First-principles data

Crystal & Symmetry & Functional & Fundamental gap from vertex-corrected quasiparticle self-consistent GW [eV] & Minimum direct band gap from QSGW with vertex corrections [eV] & experiment \\
\hline
rock-salt CaO & Fm-3m & QSGW with the vertex & 7.34 & 7.71 & band gap 7.0 eV (NaCl type, approximate value), smallest direct gap 6.88 eV (NaCl type, single crystal, 2 K, direct gap at X point) \\
rock-salt lead(II) telluride & - & QSGW with the vertex & 1.11 & 1.11 & band gap 0.3 eV (approximate), smallest direct gap 0.32 eV (rocksalt, 300 K, direct) \\
KMgP & P4/nmm & QSGW with the vertex & 2.98 & 3.02 & - \\
GeSi7 & P-43m & QSGW with the vertex & 1.17 & 1.17 & - \\
corundum-type Mg4Ta2O9 & P-3c1 & QSGW with the vertex & 7.93 & 7.93 & - \\
wurtzite cadmium(II) telluride & P63mc & QSGW with the vertex & 1.94 & 1.94 & CdTe (P63mc): band gap 1.47 eV (film, UV-Vis absorption) \\
Li2SrSe2 & P-3m1 & QSGW with the vertex & 5.01 & 5.28 & - \\
Cd2Ge2AsP3 & C2 & QSGW with the vertex & 1.38 & 1.38 & - \\
orthorhombic BiSbSe3 & - & QSGW with the vertex & 1.45 & 1.52 & - \\
zinc-blende aluminium antimonide & - & QSGW with the vertex & 1.99 & 2.44 & band gap 1.6 eV (300 K), smallest direct gap 2.22 eV \\
β-PbO & Pbcm & QSGW with the vertex & 3.72 & 3.97 & band gap 2.7 eV (orthorhombic, indirect); PbO (P4/nmm): smallest direct gap 2.84 eV (300 K, optical absorption) \\
zinc-blende aluminium arsenide & F-43m & QSGW with the vertex & 2.54 & 3.27 & band gap 2.16 eV (cubic, indirect), smallest direct gap 3.0 eV (zincblende) \\